Simulation summary

* Ba3Si4P6 in P2_1/m, #11: DFT-r2SCAN V/N 24 Å³ per atom [lab value: volume = 23.99 Å³/atom (diffraction)]
* intermetallic Mn4Fe2Ga3 in C2/m, #12: DFT-r2SCAN V/N 13 Å³ per atom
* intermetallic Nb3Mo3AlSn in R3, #146: r2SCAN+rVV10 V/N 17 Å³ per atom
* nickel phosphide (Ni2P) in P-62m, #189: DFT-r2SCAN V/N 11 Å³ per atom [lab value: volume = 11.17 Å³/atom (diffraction)]
* WMo4 in C2/m: DFT-r2SCAN V/N 16 Å³ per atom
* silver zinc aluminum oxide (AgZn2AlO4) in I-42m, #121: DFT-HSE06 V/N 12 Å³ per atom
* ordered Mg0.75Cd0.25S in P-43m, #215: DFT-r2SCAN V/N 23 Å³ per atom
* LaTeF in P6_3/mmc, #194: DFT-r2SCAN V/N 24 Å³ per atom
* CuSe2 in Pnnm: DFT-r2SCAN V/N 20 Å³ per atom [lab value: volume = 19.43 Å³/atom (diffraction)]
* clinopyroxene NaInGe2O6: r2SCAN+rVV10 V/N 12 Å³ per atom [lab value: volume = 12.54 Å³/atom (293 K, diffraction)]
* SrGeN in P4/nmm, #129: r2SCAN+rVV10 V/N 18 Å³ per atom
* B4C in Cm, #8: DFT-HSE06 V/N 7 Å³ per atom
* β-Ti3Au in Pm-3n: DFT-r2SCAN V/N 16 Å³ per atom [lab value: volume = 16.54 Å³/atom (diffraction)]
* thallium copper selenide (TlCu4Se3) in P4/mmm, #123: DFT-r2SCAN V/N 19 Å³ per atom
* KLiP2O6 in C2/c, #15: DFT-r2SCAN V/N 14 Å³ per atom [lab value: volume = 14.09 Å³/atom (diffraction)]
* LiAgGeF6 in P-31c, #163: DFT-r2SCAN V/N 13 Å³ per atom